DFT results

1. triclinic C4H5N3O2 (P1), at 4.5 GPa: r²SCAN+D4 volume per atom 7.8 Å3/atom [experiment: C4H5N3O2 (P1) at ambient pressure: volume = 9.69 Å³/atom (105 K, diffraction)]
2. rhombohedral CrMg3O6 (R3): optB88-vdW volume per atom 10.3 Å3/atom
3. orthorhombic PdGeS (Pca21), ε_biax = +1.5% in the (010) plane: optPBE-vdW volume per atom 18.3 Å3/atom
4. Ti4ZrFe5 (P4/mmm): hybrid DFT (HSE06) volume per atom 13.2 Å3/atom
5. CaCoGe (P4/nmm), at 3 GPa: DFT (PBEsol) volume per atom 17.5 Å3/atom
6. tetragonal Ca7Sb3O2 (I4/mmm): DFT-LDA volume per atom 22.6 Å3/atom
7. tetragonal In3P2Sb (I4/mmm), at 2 GPa: HISS volume per atom 22.3 Å3/atom
8. HfO2 (P42/nmc), -1.6% uniaxial strain along [110]: hybrid DFT (HSE06) volume per atom 10.8 Å3/atom [experiment: unstrained HfO2 (P21/c): volume = 11.53 Å³/atom (diffraction)]
9. Rh2ZnCoBi8 (I4/mmm): PET-OMat-S (machine-learned potential) volume per atom 26.0 Å3/atom
10. rhombohedral H4MnAs3NS6 (R3), ε_biax = +1.5% in the (0001) plane: DFT (PBEsol) volume per atom 17.2 Å3/atom [experiment: unstrained H4MnAs3NS6 (R3): volume = 17.63 Å³/atom (93 K, diffraction)]
11. tetragonal Ag3NiHf8 (P4/mmm): DFT (r2SCAN) volume per atom 19.7 Å3/atom
12. C12H11Cl3CoN6 (P-1): r²SCAN+rVV10 volume per atom 11.5 Å3/atom [experiment: volume = 11.87 Å³/atom (100 K, diffraction)]
13. hexagonal Pt5Lu (P6/mmm): DFT (PBEsol) volume per atom 17.5 Å3/atom
14. triclinic C2H6N10O2 (P-1): r²SCAN+D3(BJ) volume per atom 8.7 Å3/atom [experiment: volume = 8.73 Å³/atom (153 K, diffraction)]
15. Pd3InSn2 (P6/mmm), P6/mmm order with 60% unlike pairs: PET-OMAD-S (machine-learned potential) volume per atom 20.0 Å3/atom
16. Co4Ni2Pd3 (Immm): MACE-MPA-0 (machine-learned potential) volume per atom 12.7 Å3/atom